{"compound": "(112) LaPtAgSn2 surface", "space_group": "#129", "method": "RPBE", "remark": "on (112), nearest to Ag and Pt", "E_ads(dissociated CH4, adjacent fragments, RPBE) [eV]": 1.22}
{"compound": "Th3CuAl5", "space_group": "#189", "method": "r2SCAN meta-GGA", "ΔHf [eV per atom]": -0.45}
{"compound": "AuBe5-type HfNi5", "method": "r2SCAN meta-GGA", "ρ [g cm⁻³]": 10.82, "energy above the lowest-energy combination of other phases [meV/atom]": 19, "cohesive energy of the solid [eV per atom]": 5.25, "electronic density of states at the Fermi level N(EF) [per eV per atom]": 0.71}
{"compound": "Ag(100)/NiO/NiO/NiO stack under 0.5% compressive strain", "method": "Our DFT code (PBE)", "electron work function [eV]": 4.20, "E_ordering [meV]": 131, "stress in the film [N/m]": 1.92, "ideal work of separation [J m-2]": 0.997}
{"compound": "strained Si (ε = +0.3%) doped to N_Ga = 1.5 × 10¹³ cm⁻³", "method": "VASP (r2SCAN)", "impurity binding energy [meV]": 43.5, "√⟨r²⟩ [nm]": 2.53, "impurity freeze-out temperature [K]": 52.1}
{"compound": "tellurium–tin complex in a silicon layer of thickness 4 µm and dopant density 6×10¹⁴ cm⁻³", "method": "VASP (PBE, full mesh)", "first level above the valence band edge [eV]": 0.551, "depth of the last level below the bottom of the conduction band [eV]": 0.334, "log10 of the dark current per unit area [A/cm²]": -17.3}
{"compound": "YAgS2", "space_group": "#1", "method": "HSE06 hybrid DFT", "calculated Eg (direct) [eV]": 2.65}
{"compound": "stishovite (silica)", "space_group": "#136", "method": "G0W0@r2SCAN", "calculated QP gap at the G0W0 level [eV]": 9.22, "experiment": "optical gap = 8.75 eV (single crystal, 290 K, optical absorption threshold)"}
{"compound": "Ca(NH2)2", "space_group": "I-42d", "method": "HSE06 hybrid DFT", "calculated Eg (direct) [eV]": 4.00}
{"compound": "(001) CuAlSiTe4 surface", "space_group": "#82", "system": "against: TiO2", "method": "band alignment (HSE06, as a correction to r2SCAN+rVV10)", "electron barrier height Φe from rutile-phase TiO2 at the lowest-energy face calculated with HSE06 [eV]": 1.11, "hole barrier height from rutile TiO2 (HSE06) [eV]": -3.39, "min(CBO, VBO) with respect to rutile TiO2 (HSE06) [eV]": -3.39}
{"compound": "Ru2TiSi", "space_group": "Fm-3m", "method": "r2SCAN meta-GGA", "ρ [g cm⁻³]": 8.72, "energy above the lowest-energy combination of other phases [meV/atom]": -141, "cohesive energy of the solid [eV per atom]": 6.45}
{"compound": "LaIr", "space_group": "#221", "method": "DFT (PBE)", "total magnetic moment per atom [Bohr magnetons per atom]": 0.00}